DFT results

Crystal & Space group & System & Functional & Remark & Result & experimental value \\
\hline
AgCuSnTe3 & P21/m & (010) surface, 4.3 Å film & r2SCAN & - & ionization potential 4.68 eV & - \\
AlIrMnNb & F$\bar{4}$3m & - & HSE06 & doubtful & calculated minimum vertical band gap 0.884 eV & - \\
Ba2NiF6 & P-3m1 & - & DD-PBE0 & - & largest single-site spin moment (m$_{max}$) 1.819 μ_B & Ba2NiF6 (tetragonal, I4/mmm): ordered moment = 1.9 μB (for Ni, 4.2 K) \\
Mg$_3$SSe$_2$ & Cc & Te at the S position, substituted fraction x = 1/6 & HSE06 & doubtful: it includes the strain energy of another functional's geometry & substitution energy 1.23 eV & - \\
ZrW$_2$O$_8$ (zirconium tungstate) & C2/m & - & HSE06 & - & calculated E$_g$ 4.44 eV & ZrW2O8 (P213): band gap = 4.0 eV \\
A-lanthanum oxide & - & (10$\bar{1}$1) face, 8.9-Å-thick slab & LDA & - & EA 1.28 eV & La2O3 (P-3m1): electron affinity = 1.9 eV \\
PtNi & Pmc2$_1$ & - & PBEsol & - & electronic DOS in a window of about ±0.4 eV centered on the Fermi energy 1.518 states/eV per atom; DOS spin polarization near E$_F$ -36.90 %; largest single-site spin moment (m$_{max}$) 0.674 μ_B & Ni0.5Pt0.5 (alloy, Fm-3m): ordered moment = 0.28 μB (for Ni, magnetic diffuse neutron scattering) \\
W$_2$VSi$_6$ & C222 & - & r2SCAN+SOC & - & electronic DOS in a window of about ±0.2 eV centered on the Fermi energy 0.262 states/eV per atom & - \\
CrNbCN & P4/mmm & neutral O interstitial, 32-atom cell, from the pure elements & PBEsol & - & defect formation energy 1.54 eV & - \\
CoCaSb$_2$ & P4/nmm & (101) face, 7.8-Å-thick slab & HISS & - & electronic DOS in a window of about ±0.2 eV centered on the Fermi energy 0.247 states/eV per atom; DOS spin polarization near E$_F$ 43.23 %; largest single-site spin moment (m$_{max}$) 2.239 μ_B & - \\
rocksalt gallium nitride & - & Sb at the Ga position, substituted fraction x = 1/27 & MS0 & doubtful: it includes the strain energy of another functional's geometry & substitution energy 2.93 eV & - \\
RuMgO$_3$ & P6$_3$22 & - & r2SCAN & - & electronic DOS in a window of about ±0.4 eV centered on the Fermi energy 0.567 states/eV per atom; polycrystalline shear modulus in the Voigt-Reuss-Hill approximation 70.75 GPa; aggregate Young's modulus Y (VRH) 181.5 GPa; elastic stiffness c11 196.9 GPa; elastic stiffness c12 93.34 GPa; elastic stiffness c13 61.47 GPa & - \\
SnCa$_6$O$_8$ & Fm$\bar{3}$m & Fe at the Sn position, substituted fraction x = 1/4 & r2SCAN & - & unit-cell parameter a 9.507 angstrom; average bond length at the dopant site (6 nearest neighbors) 1.962 angstrom; ΔV/V (per-atom volumes) -1.299 % & - \\
ordered MoS$_{0.5}$Se$_{1.5}$ & Pmc2$_1$ & free-standing 2D crystal, number of layers: 1 & rVV10 & - & calculated E$_g$ 1.43 eV & - \\
Pd2Sn & Pnma & Pb substituting for Sn, 1 in 8 & LDA & doubtful: it includes the strain energy of another functional's geometry & substitution energy 1.03 eV & - \\
VTe2H & R3m & Ti substituting for V, 1 in 13 & PET-OMAD-S+D3(BJ) (machine-learned potential) & - & substitution energy -1.24 eV & - \\
AgAlO2 & Pna21 & Ge substituting for Ag, 1 in 8 & PBEsol & - & calculated widest band gap in the vicinity of the Fermi level 1.326 eV; calculated energy gap between occupied and unoccupied states 0.000 eV & AgAlO2 (Pna21): optical gap = 2.8 eV (give or take 0.1, at an unstated temperature, by diffuse reflectance, on a powder) \\
chalcopyrite magnesium silicon arsenide & - & Sn at the As position, doped with 3.12% tin & B3LYP & - & calculated widest band gap in the vicinity of the Fermi level 1.296 eV; calculated energy gap between occupied and unoccupied states 1.296 eV; M$_{tot}$ per cell 1 μ_B; largest single-site spin moment (m$_{max}$) 0.216 μ_B & undoped MgSiAs2 (I-42d): band gap = 1.83 eV \\
ordered HgS$_{0.25}$Se$_{0.75}$ & Pmn2$_1$ & As at the Se position (site 1 of 2), substituted fraction x = 1/12 & r2SCAN & - & substitution energy 1.34 eV & - \\
BaLiP & P$\bar{6}$m2 & (11$\bar{2}$0) face, 4.4-Å-thick slab & r2SCAN & - & work function φ 1.52 eV & - \\
Ni$_5$PdFe$_4$Mn$_2$ & P2/m & neutral vacancy on the Ni sublattice (next to 6 Fe, 2 Mn, 3 Ni and 1 Pd), relative to the pure elements, supercell of 24 atoms & PET-OMat-S (machine-learned potential) & - & defect formation energy 1.96 eV & - \\
ordered PdSe$_{0.5}$Te$_{0.75}$S$_{0.75}$ & P1 & - & rVV10 & - & average nearest-neighbor distance for tellurium atoms 2.590 angstrom & - \\
Pd$_3$K$_2$Te$_4$ & Fmmm & - & GW (G0W0@r2SCAN) & - & calculated E$_g$ 0.98 eV & - \\
ScInZnSe3 & Cmcm & - & PBEsol & - & compression modulus 34 GPa & - \\
β-NaFeO2-type cadmium germanium nitride & - & - & TASK & - & calculated E$_g$ 2.10 eV & - \\
Al$_2$AuTi & P4/mmm & - & PBEsol & - & volume per atom 15.6 Å^3/atom & - \\
Ir$_3$Ca$_5$O$_{12}$ & P$\bar{6}$2m & - & optB86b-vdW & - & electronic DOS in a window of about ±0.4 eV centered on the Fermi energy 0.541 states/eV per atom & - \\
KSrRhH6 & F-43m & Pt substituting for Rh, 1 in 8 & r2SCAN & - & substitution energy 0.72 eV & - \\
Zn$_3$NiPt & C2/c & (001) face, 8.6-Å-thick slab & PBEsol & - & work function φ 4.87 eV & - \\
Tl$_3$Eu & Pm$\bar{3}$m & (111) face, 8.2-Å-thick slab & LDA & doubtful & electronic DOS in a window of about ±0.2 eV centered on the Fermi energy 1.160 states/eV per atom & - \\
Al$_3$Pt$_2$Ru$_2$Ti & P4mm & (110) face, 10.9-Å-thick slab & PBEsol & - & calculated E$_g$ 0.00 eV & - \\
Ag$_2$MgGeS$_4$ & I$\bar{4}$ & - & HSE06 & - & calculated widest band gap in the vicinity of the Fermi level 2.459 eV; calculated energy gap between occupied and unoccupied states 2.459 eV & - \\